Simulation summary

Calculations on Au2VNb (P4/mmm) with PET-OMat-S (machine-learned potential) yield a volume of 16.7 Å³ per atom.
Calculations on MnCr2Zr (F-43m) (in the unit cell of TiCr2Mn) with DFT (PBEsol) yield a density of states within about 0.2 eV of the Fermi level of 0.609 states/eV per atom, a mean Fermi velocity of 4.339 10⁵ m/s and a largest spin moment on one atom of 0.000 μB.
With HISS+SOC, we obtain for Mo3TiSi2C6 (P3m1) (-1.5% axial strain in the [0001] direction) a volume of 11.6 Å³ per atom.
Calculations on AlB4N5 (Imm2) with GFN1-xTB (tight binding) yield a shear modulus (Hill average) of 222.0 GPa, a Young's modulus (Hill average) of 533.6 GPa, a Poisson's ratio (Hill average) of 0.202, a Vickers hardness (empirical estimate) of 33.52 GPa and a longitudinal speed of sound in a polycrystal of 13.26 km/s.
With r2SCAN meta-GGA, we obtain for HfZrO4 (I4_1/a) a bulk modulus of 197 GPa.
Calculations on ZrS3 (P2_1/m) (under uniaxial strain of +3% in the [010] direction, other dimensions fixed) with GFN1-xTB (tight binding) (remark: doubtful: it relaxed to a cell whose proportions differ from the given one's by over 8%) yield a lowest optical phonon at the zone centre (negative if imaginary) of 76.16 cm⁻¹.
Calculations on Pt2SnHfSe8 (P2/m) (-1.2% axial strain in the [100] direction) with r2SCAN+D3(BJ) yield an energy relative to the unstrained cell of 1.086 meV/atom and a uniaxial stress, positive in tension of -1.194 GPa.
With DFT (PBEsol), we obtain for rhombohedral Al4C3 (-0.5% axial strain in the [1-100] direction) an energy relative to the unstrained cell of 0.277 meV/atom and a uniaxial stress, positive in tension of -1.417 GPa.
Calculations on NiMgSi (P4/nmm) with r2SCAN meta-GGA yield a bulk modulus of 99 GPa.
Calculations on Al2GaN3 (Imm2) with revM06 yield a calculated smallest direct gap of 6.432 eV. As measured, Al2GaN3 (alloy, P63mc) has a band gap of 4.87 eV (film, optical transmittance and reflectance).
Calculations on Al6P2AsSb3 (P3m1) with SevenNet-l3i5 (machine-learned potential) yield an energy of formation of -0.33 eV per atom.
With DFT (PBEsol), we obtain for Nb2KCsO6 (R3m) a highest zone-centre vibration of the computed cell of 842.3 cm⁻¹.
Calculations on SnMgSe2 (P-3m1) with DFT-LDA yield a calculated band gap of 0.23 eV.
Calculations on InGa2PSb2 (P3m1) (at 6 GPa) with DFT-LDA yield a calculated band gap of 0.00 eV.
With MACE-MPA-0 (machine-learned potential), we obtain for Na3UO4 (I4/mmm) an energy of formation of -2.52 eV per atom. Measurements on Na3UO4 (phase not stated) find a formation enthalpy of -2025.1 kJ/mol (298 K).
Calculations on ReV3 (Cmmm) with HSE06 hybrid DFT yield a volume of 13.3 Å³ per atom.
Calculations on ScGaAl2N4 (P2/m) with DFT (PBEsol) yield a mean electron mass of 0.30 electron masses.
With DFT (PBEsol), we obtain for In2GeTe4 (C2/m) a volume of 29.7 Å³ per atom.
Calculations on Be4HgSSe4 (R3m) with r2SCAN+rVV10 yield a hole mass (harmonic mean over directions) of 0.497 m_e.
With PET-OMat-S (machine-learned potential), we obtain for BiCd6Ba2Sb (Amm2) (remark: without LO-TO splitting) a top optical phonon of 146 cm⁻¹.
Calculations on GaInCu2Te4 (I-42m) (+0.5% (001) biaxial strain) with DFT (PBEsol) yield a volume of 28.2 Å³ per atom.
With PET-MAD-S 1.6 (machine-learned potential), we obtain for ScAl3N4 (Amm2) (+1% biaxial strain in the (010) plane) a mean lattice thermal conductivity at 300 K of 83.55 W/(m K) and a mean lattice thermal conductivity at 300 K with a single isotope of each element of 83.62 W/(m K).
Calculations on GaNiMo2 (F-43m) (in the unit cell of Fe2NiGa) with r2SCAN meta-GGA yield a mean distance to the nearest neighbour of 2.478 Å and a mean distance from the Mo site to its 8 nearest neighbours of 2.478 Å.
With PBEsol+DMFT, we obtain for V2MgTe4 (C2/m) a largest lasting moment of a d shell in the paramagnet of 2.272 μB and a largest instantaneous moment of a d shell of 2.698 μB.